Computed values

Cr₂O₃ in R32, transition: Néel by HSE06 fit to orders => mean-field Néel temperature T_N from HSE06 energy mapping 534 K, paramagnetic Curie temperature θ_p by energy-mapping analysis with HSE06 -371 K, magnon bandwidth W from a fit to HSE06 energies of magnetic configurations 124 meV, magnon velocity from HSE06 energy mapping 10.4 km/s [experiment: Cr2O3 (Al2O3 type, R-3c): Curie-Weiss temperature -485 K]
Fe2VO5 in C2/c, transition: Néel by HSE06 fit to orders => mean-field Néel temperature T_N from HSE06 energy mapping 444 K, paramagnetic Curie temperature θ_p by energy-mapping analysis with HSE06 -106 K, magnon bandwidth W from a fit to HSE06 energies of magnetic configurations 68 meV, magnon velocity from HSE06 energy mapping 14.1 km/s
CuSO₄ in C2/c, transition: Néel by HSE06 fit to orders => mean-field Néel temperature T_N from HSE06 energy mapping 28 K, paramagnetic Curie temperature θ_p by energy-mapping analysis with HSE06 -24 K, magnon bandwidth W from a fit to HSE06 energies of magnetic configurations 15 meV, magnon velocity from HSE06 energy mapping 8.3 km/s [experiment: CuSO4 (Pnma): Curie-Weiss temperature -77.5 K]
W2O5 in Cmcm, transition: Néel by HSE06 fit to orders => mean-field Néel temperature T_N from HSE06 energy mapping 623 K, paramagnetic Curie temperature θ_p by energy-mapping analysis with HSE06 -511 K, magnon bandwidth W from a fit to HSE06 energies of magnetic configurations 195 meV, magnon velocity from HSE06 energy mapping 57.9 km/s
Ni₂PtO₄ in Cmmm, transition: Néel by HSE06 fit to orders => mean-field Néel temperature T_N from HSE06 energy mapping 309 K, paramagnetic Curie temperature θ_p by energy-mapping analysis with HSE06 -324 K, magnon bandwidth W from a fit to HSE06 energies of magnetic configurations 87 meV, magnon velocity from HSE06 energy mapping 31.1 km/s
CoO in P4₂/mmc, transition: Néel by HSE06 fit to orders => mean-field Néel temperature T_N from HSE06 energy mapping 259 K, paramagnetic Curie temperature θ_p by energy-mapping analysis with HSE06 -280 K, magnon bandwidth W from a fit to HSE06 energies of magnetic configurations 63 meV, magnon velocity from HSE06 energy mapping 12.6 km/s [experiment: CoO (Fm-3m): Curie-Weiss temperature -330 K (fcc magnetic ion lattice)]
BaCoRuO₅ in P4₂/mmc, transition: Néel by HSE06 fit to orders => mean-field Néel temperature T_N from HSE06 energy mapping 1035 K, paramagnetic Curie temperature θ_p by energy-mapping analysis with HSE06 -882 K, magnon bandwidth W from a fit to HSE06 energies of magnetic configurations 194 meV, magnon velocity from HSE06 energy mapping 40.1 km/s